HSEsol run on Ba2TeCl2 (P-3m1) finished: calculated minimum direct energy gap = 3.936 eV
B3PW91 run on ordered Ge0.3Si0.7 (R3m, rhombohedral) finished: calculated minimum direct energy gap = 2.280 eV
HISS run on wolframite-type scandium niobate (P2/c, monoclinic), -1% uniaxial deformation along [001] finished: calculated minimum direct energy gap = 6.171 eV, ΔE vs. the undeformed cell = 0.861 meV per atom, tension-positive uniaxial stress = -2.402 GPa [experiment: unstrained ScNbO4 (monoclinic wolframite-type, P2/c): band gap 4.8 eV (powder, UV-vis diffuse reflectance)]
DSH run on Al2Ca3As4 (C2/c, monoclinic), biaxial ε_∥ = -2.4%, (010) plane finished: calculated minimum direct energy gap = 1.762 eV
MGGAC run on Ba4SSe3 (P4/mmm) finished: calculated minimum direct energy gap = 2.729 eV
PBEsol run on Al2PSb (R3m), at 2 GPa finished: calculated minimum direct energy gap = 0.540 eV
HSE06 run on Al3PAs2 (Imm2, orthorhombic), +3% (001) biaxial strain, out-of-plane dimension fixed finished: calculated minimum direct energy gap = 2.403 eV
TASK run on InZn2PN4 (I-4, tetragonal) finished: calculated minimum direct energy gap = 2.899 eV
LDA run on Na2KP (Fm-3m, cubic) finished: calculated minimum direct energy gap = 0.825 eV
HSE06+D3(BJ) run on Lu2CCl2 (R-3m, rhombohedral), P = 1.5 GPa finished: calculated minimum direct energy gap = 1.809 eV
PBE0 run on CaCsCO3F (P-6m2, hexagonal) finished: calculated minimum direct energy gap = 6.933 eV
TPSS run on ferroelectric LiTaO3 (R3c), at 5 GPa finished: calculated minimum direct energy gap = 4.111 eV [experiment: LiTaO3 (R3c) at ambient pressure: smallest direct gap 4.9 eV (298 K)]
DD-PBE0 run on H4SnP2F2 (C2/m), -3% biaxial strain in the (001) plane, other dimensions held finished: calculated minimum direct energy gap = 3.242 eV
rMGGAC run on ordered CdS0.5Te0.5 (R3m, rhombohedral) finished: calculated minimum direct energy gap = 1.090 eV
r2SCAN+rVV10 run on 4H-tin disulfide, P = 6 GPa finished: calculated minimum direct energy gap = 1.652 eV [experiment: SnS2 (CdI2 type (C6), P-3m1) at ambient pressure: smallest direct gap 2.88 eV (direct transition, optical absorption)]
SCAN+rVV10 run on Zn2SnK2Te4 (C2/m, monoclinic) finished: calculated minimum direct energy gap = 0.945 eV
GW (G0W0 from PBEsol) run on CsK4H5 (C2/m) finished: calculated minimum direct energy gap = 5.093 eV
CAM-B3LYP+SOC run on Ti2LaKO6 (C2/m, monoclinic), -2% uniaxial deformation along [010] finished: calculated minimum direct energy gap = 8.179 eV
HSE06+D3(BJ) run on HfSSe (P3m1), at 1 GPa finished: calculated minimum direct energy gap = 1.759 eV
mTASK run on BiBa2KO (P4/mmm, tetragonal), using the KBa2SbO cell parameters finished: calculated minimum direct energy gap = 1.485 eV
r²SCAN run on RbAlPH (P63mc), +1.5% biaxial strain in the (0001) plane finished: calculated minimum direct energy gap = 2.868 eV
r2SCAN+rVV10 run on PbSbO2F (P21/m, monoclinic) finished: calculated minimum direct energy gap = 3.193 eV
GW (G0W0 from HSE06) run on KAuICl (R3m) finished: calculated minimum direct energy gap = 6.413 eV
RS-DDH run on ZnLi2SiS4 (I-42m, tetragonal) finished: calculated minimum direct energy gap = 4.628 eV